Calculated properties

[GGA-PBEsol] Ni3 Pt5 Si8 (Pm), at 4.5 GPa: mean atomic volume = 13.5 Å^3/atom
[GGA-PBEsol] cubic gallium mononitride, biaxially strained by +3% in the (001) plane: mean atomic volume = 11.7 Å^3/atom; vs experiment: unstrained GaN (P63mc): volume = 11.52 Å³/atom (diffraction)
[GGA-PBE] Au3 Bi1 (Pmmn): mean atomic volume = 21.4 Å^3/atom
[GGA-PBEsol] As2 Ga4 P3 Sb1 (Cm), biaxially strained by +1% in the (001) plane: mean atomic volume = 22.9 Å^3/atom